At the HSE06 level, Ba2YTaO6 (space group Fm-3m) shows an ε∞ of 4.05.
At the RPBE level, wolframite-type MnMoO4 (space group P2/c) shows an ε∞ of 8.93.
At the B3LYP level, SrGa2O4 (space group P21/c) shows an ε∞ of 3.02.
At the r2SCAN with independent particles and r2SCAN's gap level, MgO (space group Fm-3m) (on the r2SCAN structure) shows an ε∞ of 2.96. Experimentally, MgO (Fm-3m) has an electronic permittivity of 2.944 (single crystal, 300 K).
According to HSE06, Ni3(BO3)2 (space group Pnnm) (on the r2SCAN+rVV10 structure) (remark: on the structure from r²SCAN+rVV10) has an ε∞ of 3.63.
At the r2SCAN level, monoclinic lithium orthoborate (space group P21/c) (after r2SCAN+rVV10 structural relaxation) shows an ε∞ of 2.54.
At the HSE06+D3 level, zinc-blende GaSb (space group F-43m) shows an ε∞ of 13.2. As measured, it has an electronic permittivity of 14.44.
At the r2SCAN level, KTaO3 (space group Pm-3m) (on the r2SCAN+rVV10 structure) shows an ε∞ of 4.90. When it is measured, the electronic permittivity is 4.592.
At the revPBE level, Sr5Nb4O15 (space group P-3c1) shows an ε∞ of 4.78.
According to PBEsol, trigonal bismuth telluroiodide (space group P3m1) has an ε∞ of 12.6. As measured, it has an electronic permittivity of 19 (in the basal plane).
According to r2SCANh, zinc blende boron phosphide has an ε∞ of 8.42. In the lab, BP (F-43m) shows an electronic permittivity of 8.6 (zincblende).
According to r2SCAN+D3, AgI (space group F-43m) has an ε∞ of 4.70. Experiment gives it an electronic permittivity of 4.9 (zincblende).